CuZnW2O8 (copper zinc tungsten oxide) [P1]; r2SCAN; volume 11.0 Å³ per atom
NaBaLaCl6 (sodium barium lanthanum chloride) [P-31c]; r²SCAN+rVV10; volume 32.1 Å³ per atom
LiErIn2Cl6 (lithium erbium indium chloride) [P21/c]; r²SCAN+rVV10; volume 25.7 Å³ per atom
Na3Mg2US6 (sodium magnesium uranium sulfide) [C2/m]; r2SCAN; volume 20.7 Å³ per atom
C17H14N2O [P-1]; r²SCAN+rVV10; volume 9.5 Å³ per atom
AgCd2AlS4 (silver cadmium aluminum sulfide) [I-42m]; r2SCAN; volume 23.3 Å³ per atom
Ca2Pd2Pt2As3 (calcium palladium platinum arsenide) [I-4m2]; r2SCAN; volume 19.7 Å³ per atom
α-BeI2; r²SCAN+rVV10; volume 34.0 Å³ per atom; vs measured: volume = 34.29 Å³/atom (diffraction)
CaLaRh4In2 intermetallic [P-6m2]; r2SCAN; volume 20.5 Å³ per atom
Dy2Ni12As7 [P-6]; r2SCAN; volume 13.5 Å³ per atom
La3Ag2In intermetallic [P-3m1]; r2SCAN; volume 29.0 Å³ per atom
Ag2MnSnBr6 (silver manganese tin bromide) [R-3]; r²SCAN+U+rVV10; volume 28.1 Å³ per atom
TlBaCeBr6 [P-31c]; r²SCAN+U; volume 42.0 Å³ per atom
Sc3Ru2Ir intermetallic [P-3m1]; r2SCAN; volume 16.3 Å³ per atom
C7H8BrCuNO [P-1]; r²SCAN+rVV10; volume 10.2 Å³ per atom; vs measured: volume = 10.66 Å³/atom (150 K, diffraction)
NiCuZnAl [P4mm]; r2SCAN; volume 12.2 Å³ per atom